Calculated properties

compound & symmetry & case & method & remark & electron effective mass m* [m₀] & observed \\
\hline
W₂Mo₂S₅Se₃ & #8 & under +6.75% shear between [001] and [010] & DFT (LDA) & - & 0.57 & - \\
Ba₃ZrTi₂O₉ & #99 & uniaxial [100] strain of -1.2% & DFT-PBEsol & - & 0.64 & - \\
InGaP₂ & #31 & uniaxial [100] strain of +2% & DFT (LDA) & - & 0.07 & InGaP2 (alloy, F-43m): electron mass 0.092 m_e (film, optically detected cyclotron resonance) \\
ZrSi₂O₆ & #21 & +1.2% (001) biaxial strain & DFT-PBEsol & - & 0.63 & - \\
GeTiO₃ & #38 & - & MS2 & - & 1.59 & - \\
WMoO₆ & #4 & - & DFT-PBEsol & doubtful & 0.47 & - \\
Na₂TaNbO₆ & #148 & uniaxial [0001] strain of -3% & r2SCAN+rVV10 & - & 0.52 & - \\
CdMgZn2Se4 & P-42m & +1.6% biaxial strain in the (110) plane & DFT-PBEsol & - & 0.10 & - \\